Ni₂B [I4/mcm], hafnium-on-nickel substitution (Hf_Ni), 1 in 16; DFT-r2SCAN; unit-cell parameter a 5.010 Å; cell length c 4.298 Å; average distance from the dopant site to its 15 nearest neighbors 2.559 Å; change in cell volume per atom 5.412 %
InAg [P6/mmm]; DFT-r2SCAN; unit-cell parameter a 5.739 Å; cell length c 4.797 Å; D_calc 8.106 g/cm³; ⟨dNN⟩ 2.885 Å; smallest interatomic separation 2.870 Å
Mo₂Ti₂C₃ [R-3m], boron-on-carbon substitution (B_C) (next to 6 Ti), 1 in 12; DFT-r2SCAN; unit-cell parameter a 3.035 Å; cell length c 29.36 Å; average distance from the dopant site to its 6 nearest neighbors 2.175 Å; change in cell volume per atom 0.851 %
WTa₅C₆ [C2/m]; DFT-r2SCAN; unit-cell parameter a 10.43 Å; cell parameter along the b axis 3.147 Å; cell length c 8.873 Å
Sn3PtS7Te [R3m]; DFT-r2SCAN; unit-cell parameter a 7.582 Å; cell length c 17.68 Å
Zr3GeN2 [P63/mmc]; DFT-r2SCAN; unit-cell parameter a 3.235 Å; cell length c 19.21 Å
Al₂Ti₅C₃ MAX phase, indium-on-aluminum substitution (In_Al), 25% In; DFT-r2SCAN; unit-cell parameter a 3.083 Å; cell length c 48.82 Å; average distance from the dopant site to its 12 nearest neighbors 3.051 Å; change in cell volume per atom 1.712 %
Sn₇Ru₂La₃ [P2/m], antimony-on-tin substitution (Sb_Sn) (site 3 of 4), 1 in 14; DFT-r2SCAN; unit-cell parameter a 4.729 Å; cell parameter along the b axis 4.716 Å; cell length c 14.15 Å; average distance from the dopant site to its 2 nearest neighbors 2.584 Å; change in cell volume per atom -0.056 %
Ti6Bi2N, (0001) film, about 14 Å thick (on the ordered crystal's own axes); DFT-PBEsol; unit-cell parameter a 5.943 Å; ⟨dNN⟩ 2.248 Å; thickness d from the bottommost to the topmost atom 12.56 Å
Hf4SnSe9Te [Cm]; r2SCAN+D3(BJ); unit-cell parameter a 23.33 Å; cell parameter along the b axis 3.787 Å; cell length c 9.168 Å
TiHf₄C₂N₃ [Immm]; DFT-r2SCAN; unit-cell parameter a 3.203 Å; cell parameter along the b axis 4.530 Å; cell length c 15.98 Å
SnHf₈ [I4/mmm]; DFT-r2SCAN; unit-cell parameter a 9.587 Å; cell length c 4.331 Å; D_calc 12.90 g/cm³; ⟨dNN⟩ 3.108 Å; smallest interatomic separation 3.093 Å
MoNi5 [F-43m], W substituting for Mo, 1 in 4; DFT-r2SCAN; unit-cell parameter a 6.468 Å; average distance from the dopant site to its 16 nearest neighbors 2.704 Å; change in cell volume per atom -0.101 %
SrNi4O8 [R-3m], Co substituting for Ni (site 1 of 2), 25% Co; DFT-PBEsol; unit-cell parameter a 5.608 Å; cell length c 17.35 Å; average distance from the dopant site to its 6 nearest neighbors 1.875 Å; change in cell volume per atom -2.771 %
InSc₄YN₆ [P3m1]; DFT-r2SCAN; unit-cell parameter a 3.257 Å; cell length c 15.82 Å
Bi2Ge2O7 [C2/m]; DFT-r2SCAN; unit-cell parameter a 7.323 Å; cell parameter along the b axis 9.101 Å; cell length c 4.935 Å
GeBi₄Te₇ [P-3m1], lithium-on-bismuth substitution (Li_Bi) (site 2 of 2), 25% Li; r2SCAN+rVV10; unit-cell parameter a 4.305 Å; cell length c 22.92 Å; average distance from the dopant site to its 6 nearest neighbors 2.881 Å; change in cell volume per atom -8.401 %
YSi₃ [I4/mmm], cobalt-on-silicon substitution (Co_Si) (site 2 of 2), 1 in 24; DFT-r2SCAN; unit-cell parameter a 7.209 Å; cell length c 10.76 Å; average distance from the dopant site to its 5 nearest neighbors 2.355 Å; change in cell volume per atom -0.967 %
Cr₆TiP₄ [P-6m2]; DFT-PBEsol; unit-cell parameter a 7.016 Å; cell length c 3.038 Å
BaPdSb2 [Cmcm]; DFT-r2SCAN; unit-cell parameter a 4.946 Å; cell parameter along the b axis 18.64 Å; cell length c 4.941 Å; D_calc 7.103 g/cm³; ⟨dNN⟩ 2.933 Å; smallest interatomic separation 2.687 Å; vs lab value: a = 4.877, b = 18.583, c = 4.889 Å (X-ray diffraction, on the paper's own axes)
Ni₂Nb [Fd-3m]; DFT-PBEsol; unit-cell parameter a 6.701 Å
AlCrF₆ [P-31c]; DFT-r2SCAN; unit-cell parameter a 4.728 Å; cell length c 8.717 Å
AuKRbP [Amm2]; DFT-HSE06; unit-cell parameter a 6.402 Å; cell parameter along the b axis 10.11 Å; cell length c 7.501 Å
PbSe₂ [I4/mcm]; DFT-r2SCAN; unit-cell parameter a 6.475 Å; cell length c 7.809 Å; vs lab value: a = 6.427, c = 7.703 Å (powder X-ray diffraction)